Computed values

monoclinic VMoS$_{4}$ (vanadium molybdenum sulfide) (P2$_{1}$/c, #14), under 5 GPa pressure | PBE | density of states within about 0.4 eV of the Fermi level: 0.668 states/eV per atom | spin polarisation near the Fermi level: 47.02 % | largest spin moment on one atom: 1.734 μB
cubic barium titanate (Pm$\bar{3}$m, #221) | PBEsol | transverse speed of sound in a polycrystal: 4.341 km/s | elastic Debye temperature: 616.5 K; vs lab value: BaTiO3 (P4mm): transverse speed of sound 3.16 km/s (ceramic, poled, 90° cut to poling axis)
monoclinic AgAl intermetallic (Pm, #6), (001)-plane biaxial strain: +3% | EAM (force field) | volume: 17.0 Å³ per atom; vs lab value: unstrained AgAl (R-3m): volume 17.18 Å³/atom (diffraction)
trigonal ordered WSe$_{0.75}$Te$_{1.25}$ (P3m1, #156) | r2SCAN+rVV10 (remark: doubtful: it includes the strain energy of another functional's geometry) | formation energy: -0.24 eV per atom
orthorhombic AlGaNSb (Pmc2$_{1}$, #26), keeping the GaAlNAs lattice | HSE06 | computed band gap: 0.00 eV
rhombohedral ordered Ge$_{0.25}$Si$_{0.75}$ (R3m, #160), under 3 GPa pressure | LDA | volume: 19.5 Å³ per atom
1T-hafnium diselenide, +2.25% shear deformation between [11$\bar{2}$0] and [0001] | r2SCAN+rVV10 | lowest optical phonon at the zone centre (negative if imaginary): 104.8 cm⁻¹
monoclinic Cu$_{7}$Zn intermetallic (P2/m, #10), -3% strain applied along the [100] axis | PBEsol | lattice constant a: 4.257 Å | lattice constant b: 2.593 Å | lattice constant c: 8.490 Å | density: 9.237 g/cm³ | mean distance to the nearest neighbour: 2.489 Å | shortest distance from Zn to its first shell of neighbours: 2.492 Å
rock-salt LiCl (Fm-3m) | r2SCAN | computed smallest direct gap: 7.441 eV; vs lab value: band gap 9.4 eV (NaCl structure)
kesterite-type CZTS, (001)-plane biaxial strain: -0.8% | PBEsol | strain normal to the (001) plane: 1.025 %
B2 ruthenium aluminide | PBE | bulk modulus: 205 GPa; vs lab value: bulk modulus 208 GPa
hexagonal BN (boron nitride) (P$\bar{6}$m2, #187), (0001)-plane biaxial strain: +1.6% | rev-vdW-DF2 | lattice constant a: 2.551 Å | lattice constant c: 6.481 Å | density: 2.257 g/cm³ | mean distance to the nearest neighbour: 1.473 Å | shortest distance from N to its first shell of neighbours: 1.473 Å | longest distance from N to its first shell of neighbours: 1.473 Å; vs lab value: unstrained BN (cubic (zincblende), F-43m): density 3.5 g/cm³ (X-ray lattice constant); unstrained BN (α, hexagonal, P-6m2): a = 2.504, c = 6.661 Å